Calculated properties

compound & space group & system & expt. & method & remark & result \\
\hline
ThCr2Si2-type BaPd$_2$As$_2$ & - & - & - & PBEsol & - & N(E$_F$) 0.429 states/eV per atom \\
CdHg$_4$S$_5$ & I$\bar{4}$m2, tetragonal & - & - & PBEsol & - & volume per atom 25.7 Å³ per atom \\
RuNiAl2 & P4/mmm & -3% biaxial strain in the (001) plane & - & PET-OMat-S (machine-learned potential) & - & strain energy per atom 21.79 meV per atom; mean in-plane stress (negative in compression) -9.150 GPa \\
WSTe & R3m, rhombohedral & at 4 GPa & - & PBE+D3(BJ) & - & static k value 17.4 \\
Al1 As2 Ga4 In1 P4 & Cm, #8 & (100) biaxial strain, ε = +1% & - & MACE-MPA-0 (machine-learned potential) & - & volume per atom 23.0 Å³ per atom \\
D022 TaGa$_3$ & - & +2% biaxial strain in the (001) plane & unstrained TaGa3 (I4/mmm): volume = 16.05 Å³/atom (diffraction) & LDA & - & volume per atom 15.4 Å³ per atom \\
Sr$_2$ZrRuO$_6$ & I4/m, tetragonal & +1.6% uniaxial strain along [001] & - & optB88-vdW & - & net magnetization 0.20 μB/atom \\
Ca$_2$Cd$_2$O$_3$S & P4/mmm, tetragonal & - & - & PBE+D3(BJ) & doubtful & mean density of states in a window of roughly ±0.2 eV centred on E$_F$ 0.011 states/eV per atom \\
rock-salt GaN & Fm-3m & -3% biaxial strain in the (001) plane & - & SevenNet-0+D3(BJ) (machine-learned potential) & - & minimum optical phonon frequency ω$_{min}$ at the Γ point (imaginary modes negative) -233.3 cm-1 \\
HfMoV$_2$S$_8$ & P2/m, monoclinic & - & - & MACE-MPA-0 (machine-learned potential) & - & volume per atom 17.9 Å³ per atom \\
HfTiO4 & Pmn21 & - & - & PET-OMAD-S (machine-learned potential) & - & volume per atom 18.5 Å³ per atom \\
CuAsCl$_4$ & C2/m, monoclinic & - & - & PBE+D3(BJ) & - & mass density 3.393 g/cc; mean nearest-neighbour distance 2.487 Å; lattice constant a 11.75 Å; b lattice parameter 3.595 Å; unit-cell edge length c 6.531 Å; conventional unit cell angle β 96.12 deg \\